HSE06 run on Y2CoAg (No. 123), (110) facet, 4.7-Å-thick slab finished: calculated band gap = 0.00 eV
r2SCAN+rVV10 run on MgScCrS4 (Imma), Hf substituting for Sc, 1 in 4 finished: substitution energy = 1.17 eV
r2SCAN+D3(BJ) run on Be4B (P4/nmm) finished: calculated band gap = 0.00 eV
HSE06 run on Ca2AgIn (No. 225) finished: calculated band gap = 0.00 eV
r2SCAN run on Sn8Si7C (No. 1), neutral Sn vacancy (VSn) (site 2 of 8), cell size N_atoms = 32 finished: density of states within about 0.4 eV of the Fermi level = 0.230 states/eV per atom
MACE-MPA-0 (machine-learned potential) run on UCuPO (No. 129) finished: volume = 14.7 Å³/atom [measured: volume 14.70 Å³/atom (153 K, diffraction)]
rVV10 run on ordered PtSe1.5Te0.5 (No. 6), isolated sheet, layer count 3 finished: cleavage energy = 0.60 J/m2
HSE12 run on Co2Ni7 (No. 162), (11-20) facet, 6.4-Å-thick slab (remark: doubtful: the run may have ended in a false, metastable or unconverged electronic or spin state) finished: work function = 4.00 eV